Crystal, Space group, Functional, Computed band gap [eV], experimental value
CaTe, P63/mmc, r²SCAN+rVV10, 2.0, CaTe (Fm-3m): optical gap = 4.1 eV
ZrTiO4, P2/c, hybrid DFT (HSE06), 4.8, "ZrTiO4 (alloy, Pbcn): band gap = 3.65 eV (diffuse reflectance at room temperature)"
Sc2AsSe, P6_3/mmc, hybrid DFT (HSE06), 0.0, -
AcMgGa2, Pnma, DFT (PBEsol), 0.0, -
PtSe4, P21/c, hybrid DFT (HSE06), 0.0, -
BaAl2Se4, Cccm, hybrid DFT (HSE06), 4.0, -
BaTiV2O8, P-3m1, hybrid DFT (HSE06), 3.8, -
Lu15ScO16Se8, Cm, r²SCANh, 3.1, -